Simulation summary

crystal & space group & case & experimental value & functional & remark & result \\
\hline
Sr3Al2As4 & C2/c & - & - & hybrid DFT (HSE06) & - & calculated bandgap energy 1.78 eV \\
TiMoGe & Pnma, no. 62 & - & - & DFT (r2SCAN) & - & formation energy from the elements -0.51 eV per atom \\
Rb2CoI4 & Fd-3m, no. 227 & - & - & r²SCAN+U & the magnetic order is undecided & magnetic moment 0.00 Bohr magnetons per atom \\
K2CoFeTe3 & Cm, no. 8 & - & - & DFT (r2SCAN) & - & formation energy from the elements -0.58 eV per atom \\
anti-CdCl2-type Cs2O & - & - & formation enthalpy -345.9 kJ/mol (298 K, thermochemical tables) & DFT (r2SCAN) & - & formation energy from the elements -1.11 eV per atom \\
Lu2Si2O7 & C2/m, no. 12 & - & volume 12.51 Å³/atom (293 K, diffraction) & PBE0 & - & volume 12.6 Å³/atom \\
ZnMnFeF6 & P42nm & - & - & r²SCAN+U & - & magnetic moment 0.00 Bohr magnetons per atom \\
BeP2O6 & I-42m, no. 121 & - & - & DFT-PBE & - & magnetic moment 0.00 Bohr magnetons per atom \\
beta-GaO(OH) & Pmn21 & - & GaO(OH) (Pnma): formation enthalpy -705.1 kJ/mol, or -1.827 eV/atom (powder, from solubility measurements and heat-capacity entropy) & hybrid DFT (HSE06) & - & formation energy from the elements -1.61 eV per atom \\
Li3CuWO5 & P-1, no. 2 & - & - & DFT (r2SCAN) & - & volume 9.4 Å³/atom \\
W2CoB2 & Immm & no spin & - & DFT (r2SCAN) & - & ρ 14.65 g/cc; E_coh 7.03 eV per atom; total DOS at the Fermi energy 0.471 per eV per atom \\
ScCu4B & R3m & - & - & DFT (r2SCAN) & - & volume 11.8 Å³/atom \\
Li2MnSe2 & Pmma, no. 51 & double counting: following, kelvin: 600 & - & PBEsol+DMFT at 600 K & - & proportion of states on the magnetic ions at the poorer edge of the DMFT band gap, defined as 0 if the gap is absent or set by a broad band 30 % \\
K2MoCl4 & I4/mmm, no. 139 & - & - & r²SCAN+rVV10 & - & magnetic moment 0.00 Bohr magnetons per atom \\
ZrCuSiAs-type SrFeAsF & - & - & ordered moment 0.58 μB (for Fe, in the orthorhombic phase below 180 K, at 2 K, by neutron diffraction, on a powder) & DFT (r2SCAN) & - & maximum local moment m_max 2.93 Bohr magnetons; J_s 0.00 T; energy change from FM to the most stable non-FM ordering -324 meV per magnetic atom \\
Cu4Mg5S7 & P-3m1, no. 164 & - & - & DFT (r2SCAN) & - & magnetic moment 0.00 Bohr magnetons per atom \\
β-MnO2 & P42/mnm, no. 136 & - & - & DFT-PBE & - & magnetic moment 0.00 Bohr magnetons per atom \\
NaOCN & Cm, no. 8 & - & - & DFT (r2SCAN) & - & volume 13.7 Å³/atom \\
LuSc2O3Cl3 & Pmmn, no. 59 & - & - & r²SCAN+rVV10 & - & incompressibility 37 GPa \\
SrYb2F6 & P-6, no. 174 & - & - & r²SCAN+rVV10 & - & formation energy from the elements -4.13 eV per atom \\
ThZrSb & P4/nmm & - & - & r²SCAN+rVV10 & - & shear elastic modulus 40 GPa; E 107 GPa \\
dehydroxylated pyrophyllite (Al2Si4O11) & P-1, no. 2 & compare: mixture & volume 13.06 Å³/atom (diffraction) & RPBE & - & GGA-RPBE atomic volume 15.30 Å³/atom; RPBE formation energy -2.673 eV per atom \\
FrIF & P21/c, no. 14 & - & - & r²SCAN+rVV10 & - & volume 34.4 Å³/atom \\
BaIBr & Pnma, no. 62 & - & - & DFT-PBE & - & volume 38.5 Å³/atom \\